Crystal; Symmetry; experiment; Method; Result
(20-1) K2WO4 surface; C2/m, No. 12; -; r2SCAN meta-GGA; IP 5.13 eV
GdIn13Se21; P1, No. 1; -; r²SCAN+rVV10; cell volume per atom 26.7 Å3/atom
HfO2; P-3m1; HfO2 (P21/c): volume = 11.53 Å³/atom (diffraction); r2SCAN meta-GGA; cell volume per atom 14.6 Å3/atom
Nb14BeAl6C7; P63/m, No. 176; -; r2SCAN meta-GGA; "density ρ 6.39 g/cm3; formation energy ΔE_cp relative to the most competing phases 40 meV/atom; cohesive energy per atom 6.57 eV per atom; DOS at the Fermi level 0.37 per eV per atom"
KGaH3; P21/c, No. 14; -; r2SCAN meta-GGA; calculated energy gap 3.91 eV
Cu3PTe4; I-42m, No. 121; -; HSE06 hybrid DFT; calculated energy gap 0.00 eV
PdAg2Te; Cmcm, No. 63; -; r2SCAN meta-GGA; formation energy per atom -0.10 eV per atom
SrCa2O3; P-3m1, No. 164; -; a search for surface states (r²SCAN); "calculated intrusion of empty surface bands into the bulk gap 0.55 eV; calculated extent of occupied surface states into the band gap 0.15 eV; calculated portion of the bandgap spanned by surface states 0.70 eV"